formula	symmetry	measured	method	average volume per atom [Å³/atom]
HgW₄S₈	Amm2	-	DFT-r2SCAN	25.7
Ac₃TlO	Pm3̄m	-	r2SCAN+rVV10	29.4
Na₂Sr₅Ca₄Sn₃O₄	Cmmm	-	r2SCAN+rVV10	23.8
Al(TeO₃)(OH)	P2₁/m	-	r2SCAN+D4	11.0
Cd7Te6S	R3m	-	r2SCAN+rVV10	33.1
Cu₃Mg₂TaO₆	C2/m	-	DFT-r2SCAN	11.7
RbMg₄AlV₄Si₁₆O₄₈	P1̄	-	DFT-r2SCAN	13.2
WCoRu2	Cmcm	-	DFT-r2SCAN	13.2
TlAlO2	Pna21	TlAlO2 (R-3m): volume = 14.90 Å³/atom (diffraction)	DFT-r2SCAN	15.1
SrCa₃Hf₄O₁₂	Pmc2₁	-	DFT-r2SCAN	12.9
Y2(CN2)3	C2/m	-	DFT-HSE06	12.8
Cd₇Zn₂₄AlPTe₃₁	Cm	-	HSEsol	28.9